Compound & Space group & Case & Functional & Remark & Result & expt. \\
\hline
Ca2RhPt3Si4 & #21 & - & optPBE-vdW & - & electronic DOS in a window of about ±0.4 eV centered on the Fermi energy 0.400 states/eV per atom & - \\
Mg3Rh3In & #166 & Ir_Rh center, 1 in 12 & HSE12 & - & electronic DOS in a window of about ±0.4 eV centered on the Fermi energy 0.201 states/eV per atom & - \\
Ba2GaNbO6 & #123 & Va_Ba^{×} center, 30-atom cell, from the pure elements & GGA-PBEsol & - & E_f 8.8 eV & - \\
Sc3CoAl5 & Amm2 & neutral Al vacancy (6-fold site), 36-atom cell, from the pure elements & PET-OMat-S (machine-learned potential) & - & E_f 1.8 eV & - \\
Mg2PdSn2 (001) surface & #141 & 9.8 Å film & r²SCAN & - & surface energy 0.8 J/m^2 & - \\
Ga6PAs2Sb3 & #1 & Sn_Sb center (site 3 of 3), 1 in 6 & PET-MAD-S 1.6 (machine-learned potential) & - & substitutional energy 0.9 eV & - \\
IrRhAu4Zn10 & #65 & - & GGA-PBEsol & - & density ρ 12.51 g/cm3; average distance from each atom to its closest neighbor 2.648 angstrom; lattice parameter a 5.630 angstrom; unit-cell parameter b 14.57 angstrom; c lattice constant 5.621 angstrom; average distance from Ir to its 12 nearest neighbors 2.694 angstrom & - \\
rutile MgF2 & #136 & - & LDA & - & V/N 11 Å^3/atom & volume = 10.87 Å³/atom (diffraction) \\
Sc2Mn2Ga2C & C2/m & (010) surface, 4.9 Å film & HSE06 & - & calculated Eg 0.0 eV & - \\
SnGeTe2 (010) surface & #8 & 8.6 Å film & r²SCAN & - & surface energy 0.2 J/m^2 & - \\
La2MnPd3Sb4 & #21 & - & r²SCAN & not the ground state & electronic DOS in a window of about ±0.4 eV centered on the Fermi energy 0.382 states/eV per atom; spin polarisation near the Fermi level -6.67 %; maximum local spin moment 4.188 Bohr magnetons & - \\
AuCu5Sn6 & #164 & Sb_Sn center (site 2 of 3), 16.7% Sb & PBEsol+D3(BJ) & - & electronic DOS in a window of about ±0.4 eV centered on the Fermi energy 0.339 states/eV per atom & - \\